Simulation summary

crystal  symmetry  case  measured  method  remark  result
zinc-blende ZnS  -  -  highest zone-centre phonon = 278 cm⁻¹ (at 16 K, by Raman scattering)  r2SCAN  without LO-TO splitting  highest Γ-point phonon frequency 273 cm-1
zirconium disulfide (ZrS2)  P-3m1  (0001) biaxial strain, ε_∥ = -2.25%, ε_⊥ = 0  unstrained ZrS2 (P-3m1): highest zone-centre phonon = 335 cm⁻¹ (Raman at room temperature)  PBE+D3(BJ)  without LO-TO splitting  highest Γ-point phonon frequency 342 cm-1
Rb3TaO8  I-42m  at the lattice parameters of Cs3TaO8  -  LDA  -  computed band gap 3.0 eV
ordered Hg0.5Zn0.5Te  R3m  (0001) biaxial strain, ε_∥ = +2.4%, ε_⊥ = 0  -  PBE  -  softest optical mode frequency at q = 0 (negative if unstable) 45.78 cm-1
Ga5AlN6  P3m1  -  -  GW (G₀W₀@PBE)  -  computed band gap 3.4 eV
CoCu  P63/mmc  +1.5% (0001) biaxial strain  -  PBEsol  -  density of states within about 0.2 eV of the Fermi energy 0.988 states/eV per atom; mean Fermi speed 3.169 10⁵ m/s; spin polarization around the Fermi energy -64.74 %; maximum local spin moment 1.567 μB; E_strain 6.091 meV per atom; mean in-plane stress (negative in compression) 6.328 GPa
AlGa2P2As  I-4m2  -  -  PET-OMAD-S (machine-learned potential)  without LO-TO splitting  highest Γ-point phonon frequency 427 cm-1
In2SeS  P3m1  -  -  GW (G₀W₀@PBEsol)  -  computed band gap 1.0 eV
CdZnSn2Sb4  Fmm2  -  -  MACE-MPA-0 (machine-learned potential)  -  configurational energy (I-4 ordering taken as zero) -3.101 meV per atom
wurtzite gallium phosphide  P63mc  +0.75% (0001) biaxial strain  GaP (P63mc): band gap = 2.19 eV (nanostructure, film, 10 K, photoluminescence excitation)  TASK  -  computed band gap 2.1 eV
Zr2MoRu3Si3  Amm2  -  -  PET-OMAD-S (machine-learned potential)  -  volume per atom 15 Å^3/atom
GeSi2  P3m1  -  -  PW91  -  hole eff. mass (directional harmonic avg.) 0.163 m₀
Pt7Si4  Imm2  +1% (100) biaxial strain  -  PBEsol  -  cell parameter a 3.669 Å; cell length b 12.11 Å; c-axis length 7.196 Å; crystal density 15.35 g/cm^3; average nearest-neighbour interatomic distance 2.423 Å; minimum first-shell coordination distance d_min of Pt 2.360 Å
BiSbSe2Te  -  2D form  -  HSE06  -  computed minimum vertical band gap 1.687 eV
Na3RbF4  Pm-3m  -  -  HSE06@PBE  -  computed band gap 6.7 eV
ordered Hf0.5Zr0.5O2  P21  -  -  SCAN  -  computed band gap 4.6 eV
Zr2N2S  P63/mmc  -  -  PBEsol  -  electron effective mass m* 0.42 m₀
Hf2ZrVO8  Cmmm  -3.6% biaxial strain in the (001) plane  -  PBEsol  -  net magnetization 0.1 μB/atom
Ag4MnO3  Ama2  -  -  PBE+U  -  heat of formation -0.6 eV per atom
IrWO5  Amm2  -  -  PBEsol  -  density of states within about 0.2 eV of the Fermi energy 0.250 states/eV per atom; Hill-averaged shear modulus G_H 90.38 GPa; Young's modulus (Voigt–Reuss–Hill average) 239.1 GPa; Poisson's ratio from the Hill-averaged bulk and shear moduli 0.323; polycrystalline longitudinal sound velocity 6.453 km/s; polycrystalline transverse sound velocity 3.301 km/s
Mg2AsBr  R3m  -  -  PBE+D3(BJ)  -  cell parameter a 4.365 Å; c-axis length 20.30 Å; crystal density 3.026 g/cm^3; average nearest-neighbour interatomic distance 2.552 Å
Fe5Pt2Ni3  P2/m  under 12 GPa  -  PBEsol  -  cell parameter a 6.160 Å; cell length b 2.547 Å; c-axis length 7.512 Å; crystal density 12.37 g/cm^3; average nearest-neighbour interatomic distance 2.442 Å; minimum first-shell coordination distance d_min of Fe 2.409 Å
RePdAs  P31m  -  -  PBE  -  crystal density 12.97 g/cm^3; average nearest-neighbour interatomic distance 2.455 Å; cell parameter a 6.202 Å
Mn6RuPtN2  P4/mmm  -  -  PBE  doubtful  net magnetization 1.1 μB/atom
aluminum vanadate (AlVO4)  P-421m  -  -  HSE06  -  computed band gap 2.0 eV
ordered Sc0.25Al0.75N  P-43m  -  -  PBEsol  -  hole eff. mass (directional harmonic avg.) 1.962 m₀
LaYAl2O6  Imm2  -  -  r2SCAN  -  computed band gap 4.7 eV
Nb  Im-3m  -  band gap = 0 eV (a metal, no gap)  AM05  -  computed band gap 0.0 eV
magnesium orthosilicate (Mg2SiO4)  P-3m1  under uniaxial strain of -1% in the [0001] direction  unstrained Mg2SiO4 (spinel, Fd-3m): highest zone-centre phonon = 837 cm⁻¹ (powder, micro-Raman)  MACE-MPA-0 (machine-learned potential)  without LO-TO splitting  highest Γ-point phonon frequency 930 cm-1
chromium arsenate (CrAsO4)  Cmcm  -  -  PBEsol  not the ground state  computed band gap 0.2 eV
Mg3SSeTe  P3m1  -  -  PW91  doubtful: it includes the strain energy of another functional's geometry  heat of formation -1.2 eV per atom
ScCu2GaO4  P-3m1  -  -  PBEsol  -  Hill-averaged shear modulus G_H 50.14 GPa; Young's modulus (Voigt–Reuss–Hill average) 135.7 GPa; elastic stiffness constant C11 215.6 GPa; elastic stiffness constant C12 80.64 GPa; elastic stiffness constant C13 109.0 GPa